crystal; space group; theory; elastic constant C33 [GPa]; elastic constant C44 [GPa]; elastic constant C66 [GPa]; expt.
rocksalt hafnium carbide; -; r2SCAN+D3; 535; 190; 190; C44 = 180 GPa (B1 NaCl, 298 K)
Ni (nickel); Fm-3m; optB88-vdW; 281; 124; 124; C44 = 124.2 GPa (single crystal, 300 K)
La2Zr2O7 (lanthanum zirconate); Fd-3m; optB88-vdW; 270; 89.0; 89.0; -
AlB2-type TiB2; P6/mmm; revPBE+D3; 489; 302; 322; C33 = 439.3 GPa (single crystal), C44 = 260 GPa (single crystal, dynamic resonance), C66 = 302.7 GPa (resonant ultrasound spectroscopy)
delafossite palladium cobaltate; R-3m; r2SCAN0; 696; 66.8; 114; -
zinc-blende InSb; F-43m; r2SCANh; 66.9; 31.3; 31.3; C44 = 30.2 GPa (cubic ZnS structure)
gahnite (zinc aluminate); -; PBE+D3; 282; 139; 139; C44 = 139 GPa (spinel, single crystal, 298 K, Brillouin scattering)
iron pyrite (FeS2); -; revPBE+D3; 454; 125; 125; C44 = 107 GPa (pyrite)
rocksalt potassium bromide; Fm-3m; r2SCAN+rVV10; 44.7; 5.1; 5.1; C44 = 5.07 GPa (cubic, single crystal, 298 K)
BaFeSi4O10; P4/ncc; RPBE; 86.5; 14.1; 36.3; -
CGeTi2 MAX phase; -; vdW-DF2; 247; 88.8; 86.7; -
α-bismuth ferrite; -; AM05; 134; 32.7; 43.0; C44 = 40 GPa (by acoustic pump-probe spectroscopy, on a single crystal)
jamesonite FePb4S14Sb6; -; r2SCAN+D4; 56.7; 22.8; 11.7; -
cubic sodium chlorate; -; vdW-DF2; 58.1; 13.7; 13.7; C44 = 11.8 GPa (cubic, single crystal)
cubic barium stannate; -; DFT (PBE); 251; 89.7; 89.7; -
A-lanthanum oxide; -; BEEF-vdW; 126; 56.0; 38.8; -
C49 zirconium disilicide; -; rVV10; 264; 99.1; 103; -
NaCl-type calcium telluride; -; DFT (r2SCAN); 90.4; 20.8; 20.8; -
KNbO3 (potassium niobate); Pm-3m; DFT (r2SCAN); 425; 101; 101; C44 = 90 GPa (cubic perovskite)
karelianite (vanadium sesquioxide); -; r2SCANh; 354; 110; 100; C33 = 316 GPa (high-temperature metallic phase, 298 K), C44 = 80 GPa (trigonal, single crystal, 293 K, ultrasonic)
argutite (germanium dioxide); -; PBE+D3; 514; 137; 238; C33 = 599.4 GPa (single crystal, ultrasonics), C44 = 161.5 GPa (single crystal, ultrasonics), C66 = 258.4 GPa (single crystal, ultrasonics)
PdH (palladium hydride); Fm-3m; optB86b-vdW; 215; 60.9; 60.9; -
Mn3O4; I41/amd; DFT (r2SCAN); 166; 50.2; 25.7; -
diopside (CaMgSi2O6); C2/c; LAK; 290; 86.8; 79.6; -
perovskite KMgF3; Pm-3m; vdW-DF2; 130; 45.9; 45.9; C44 = 49.83 GPa
AlSb (aluminum antimonide); F-43m; BEEF-vdW; 75.2; 36.6; 36.6; C44 = 41.55 GPa (sphalerite, 300 K, ultrasonic wave propagation)
Ca3Cr2Si3O12; Ia-3d; MS2; 305; 84.3; 84.3; C44 = 84 GPa (uvarovite, garnet, single crystal, 298 K)
hcp Hf; P63/mmc; DFT (PBEsol); 206; 52.2; 57.5; C33 = 196.9 GPa (α, hcp, single crystal, 298 K, adiabatic), C44 = 55.7 GPa (hcp, 298 K), C66 = 52 GPa (single crystal, 298 K)
vanadium aluminum carbide MAX phase; -; DFT (r2SCAN); 347; 158; 133; -
LiGdF4 (lithium gadolinium fluoride); I4_1/a; r2SCAN+D4; 164; 38.6; 24.6; -
NaCl-type strontium telluride; -; SCAN; 88.2; 16.7; 16.7; -
CaIrO3 (calcium iridate); Cmcm; BLYP; 307; 51.2; 54.5; -